Calculated properties

formula & symmetry & system & expt. & method & remark & result \\
\hline
CoNi3Be5 & I4mm & - & - & r2SCAN & - & ρ(300 K) 9.0 μΩ cm \\
LiBO2 & R-3m & - & LiBO2 (P21/c): optical gap 7.56 eV (vacuum-UV transmission cutoff) & HSE06 & - & calculated bandgap energy 6.12 eV \\
LiTi3S4 & P-3m1 & (10-11) facet & - & r2SCAN & - & work function φ 3.74 eV \\
Sc2BS & R-3m & - & - & r2SCAN & - & bulk modulus B 108 GPa \\
Na4CdP2 & R-3m & - & - & G0W0 from r2SCAN & - & n-type Fermi surface complexity factor N_v*K* from G0W0 1; smallest principal electron effective mass (G₀W₀) 0.17 m_0; G₀W₀ conduction-band effective mass in the heavy-mass direction 0.26 m_0; assured electron complexity factor (G0W0) 1; assured electron density-of-states effective mass (G0W0) 0.22 m_0 \\
K4Hf2(O2)F10 & C2/m & - & - & r2SCAN+rVV10 & - & shear modulus 23 GPa; Young's modulus 59 GPa \\
TiBeSi & P-6m2 & - & - & r2SCAN & - & magnetic moment per atom 0.00 Bohr magnetons per atom \\
inverse spinel MgIn2S4 & Imma & bands: hse06, direction: fastest, kelvin: 300, field: 100, length: 50 & - & ensemble Monte Carlo (on r2SCAN's valleys corrected by HSE06) & - & longitudinal electron mobility (∥ E, Monte Carlo) 500 cm²/(V s) \\
In4Ga3Al & I4/mmm & - & - & r2SCAN+rVV10 & - & signed spin polarisation of the current (majority +, minority −) 0.00 %; r.m.s. velocity on the Fermi surface 14.63 10⁵ m/s; minimum plasma frequency over all directions 10.05 eV; ρλ figure of merit 7.3 10⁻¹⁶ Ω m²; minimum ρλ over the transport axes 7.2 10⁻¹⁶ Ω m²; resistivity times electron mean free path along the axis where the product is largest 7.5 10⁻¹⁶ Ω m² \\
BeSb2 & P41212 & - & - & r2SCAN & - & bulk modulus B 51 GPa \\
Cu2In2Te3S & C2 & - & - & HSE06 & - & calculated smallest valence-to-conduction band separation at the same k-point 0.99 eV \\
LiTa8Mo4N16 & P4/mmm & - & - & r2SCAN & - & heat of formation -1.00 eV/atom \\
Cu2HgTiTe4 & P-42m & temperature: 300 & - & Boltzmann equation in PET-MAD, on a structure that the potential relaxed and DFT didn't & - & off-diagonal fraction κ_OD/κ_L at 300 K (phonon Boltzmann transport, MLFF) 3.87 %; Γ_4ph/Γ_total of heat-carrying modes (300 K, BTE, ML potential) 28.5 %; cutoff MFP giving half of the total lattice thermal conductivity at 300 K by the BTE with a machine-learned force field 45.3 nm; κ_ph(300 K) along a from Boltzmann transport with a machine-learned force field 1.40 W m⁻¹ K⁻¹; κ_L along b at 300 K (BTE, MLIP) 1.40 W m⁻¹ K⁻¹; c-axis lattice thermal conductivity at 300 K from the Boltzmann transport equation with a machine-learned potential 1.05 W m⁻¹ K⁻¹ \\
TiWO5 & I-4 & - & - & r2SCAN+U & without LO-TO splitting & highest optical phonon frequency at Γ 1013 cm⁻¹ \\
WGe2 & I4/mmm & - & - & r2SCAN & - & heat of formation 0.13 eV/atom \\
LuGaO3 & P63cm & - & - & HSE06 & - & heat of formation -2.83 eV/atom \\